Computed values

According to DFT-LDA, Mg2SnS4 (space group Cmc21, No. 36) has a V/N of 19.6 Å³/atom.

According to SevenNet-l3i5+D3(BJ) (machine-learned potential), MgCdBe2Te4 (space group P3m1, No. 156) has a V/N of 27.9 Å³/atom.

At the PET-OMat-S (machine-learned potential) level, CuMnO2 (space group P-1, No. 2) (-0.5% uniaxial strain along [100]) shows a V/N of 12.1 Å³/atom. When unstrained CuMnO2 (C2/m) is measured, the volume is 11.38 Å³/atom (diffraction).

At the GGA-PBEsol level, Ba3ZnS4 (space group R-3c, No. 167) shows a V/N of 28.0 Å³/atom.

According to r²SCAN, Sc2TaCo (space group Imm2, No. 44) has a V/N of 18.2 Å³/atom.

At the MACE-MPA-0 (machine-learned potential) level, Ge2C3 (space group R3m, No. 160) (at 2 GPa) shows a V/N of 11.1 Å³/atom.

According to PET-MAD-S 1.6 (machine-learned potential), ordered In0.4Ga0.6N (space group R3m, No. 160) (+0.5% uniaxial strain along [11-20]) has a V/N of 13.1 Å³/atom.

At the r²SCAN level, AgBC4P4 (space group P-43m) shows a V/N of 27.3 Å³/atom.

According to optPBE-vdW, C4H5N3O2 (space group P1) (at 4 GPa) (remark: doubtful: it relaxed to a cell whose proportions differ from the given one's by over 8%) has a V/N of 8.2 Å³/atom. As measured, C4H5N3O2 (P1) at ambient pressure has a volume of 9.69 Å³/atom (105 K, diffraction).

At the DFT-LDA level, B2 TiRu (space group Pm-3m, No. 221) (-0.75% uniaxial strain along [111]) shows a V/N of 13.8 Å³/atom. Experiment gives unstrained TiRu (Pm-3m) a volume of 14.47 Å³/atom (diffraction).

At the r²SCAN level, Ca3Cd2Ge4 (space group C2/m, No. 12) shows a V/N of 23.3 Å³/atom.

At the MACE-MPA-0 (machine-learned potential) level, Fe3Cu4 (space group R3) shows a V/N of 12.0 Å³/atom.

At the r²SCAN level, BaSc2HfO6 (space group P4/mmm) shows a V/N of 12.9 Å³/atom.

According to HSE, HfCu2Zn (space group P4/mmm, No. 123) has a V/N of 15.1 Å³/atom.

At the GGA-PBEsol level, Ti3GeN2 (space group P63/mmc, No. 194) shows a V/N of 11.4 Å³/atom.

According to vdW-DF2, Ga2AlNAs2 (space group P3m1) has a V/N of 21.1 Å³/atom.

At the GGA-PBEsol level, TiNi4Sn3 (space group I4/mmm, No. 139) shows a V/N of 14.8 Å³/atom.

At the GGA-PBEsol level, SrMnO3 (space group R-3c, No. 167) (spins ferromagnetic) shows a V/N of 10.8 Å³/atom. Experiment gives SrMnO3 (P63/mmc) a volume of 11.64 Å³/atom (diffraction).

According to DFT-LDA, In2CoNiSn2 (space group R3m, No. 160) (+0.8% biaxial strain in the (11-20) plane) has a V/N of 18.8 Å³/atom.

At the TM level, BaTiS3 (space group Pm-3m, No. 221) shows a V/N of 22.0 Å³/atom. In the lab, BaTiS3 (P63/mmc) shows a volume of 22.92 Å³/atom (diffraction).

At the MS-PBEl level, Pt shows a V/N of 14.9 Å³/atom. When Pt (Fm-3m) is measured, the volume is 15.08 Å³/atom (diffraction).

At the GGA-PBEsol level, HgAsP (space group C2, No. 5) (-3.6% uniaxial strain along [010]) shows a V/N of 21.9 Å³/atom.

According to GGA-PBEsol, Sn2Ge2SSeTe2 (space group R3m, No. 160) has a V/N of 25.5 Å³/atom.

According to DFT-LDA, HgS (space group P63/mmc, No. 194) has a V/N of 23.9 Å³/atom. Experiment gives HgS (F-43m) a volume of 25.05 Å³/atom (diffraction).

According to SevenNet-0+D3(BJ) (machine-learned potential), VPO5 (space group P4/nmm, No. 129) has a V/N of 11.7 Å³/atom. As measured, VPO5 (Pnma) has a volume of 11.87 Å³/atom (diffraction).

At the vdW-DF-cx level, Co3CuInSb (space group P3m1) shows a V/N of 13.8 Å³/atom.

At the rev-vdW-DF2 level, Hf3Pt2S7Se3 (space group P3m1, No. 156) shows a V/N of 21.7 Å³/atom.

At the BEEF-vdW level, Fe2Ga2Te5 (space group P-3m1, No. 164) (remark: not the ground state; doubtful: the cell isn't fully relaxed) shows a V/N of 28.3 Å³/atom.

According to rev-vdW-DF2, MnCoAs3 (space group Cmmm, No. 65) has a V/N of 16.6 Å³/atom.

According to r²SCAN+D3(BJ), C8H4N2S2 (space group P21/c) has a V/N of 11.5 Å³/atom. In the lab, it shows a volume of 11.69 Å³/atom (153 K, diffraction).

According to PET-OMat-S (machine-learned potential), MgPb2SnS4 (space group C2/m, No. 12) has a V/N of 24.3 Å³/atom.

At the MACE-MPA-0 (machine-learned potential) level, Fe4Co2PdNi (space group P4mm, No. 99) (at 2 GPa) (remark: doubtful: it relaxed to a cell whose proportions differ from the given one's by over 8%) shows a V/N of 12.2 Å³/atom.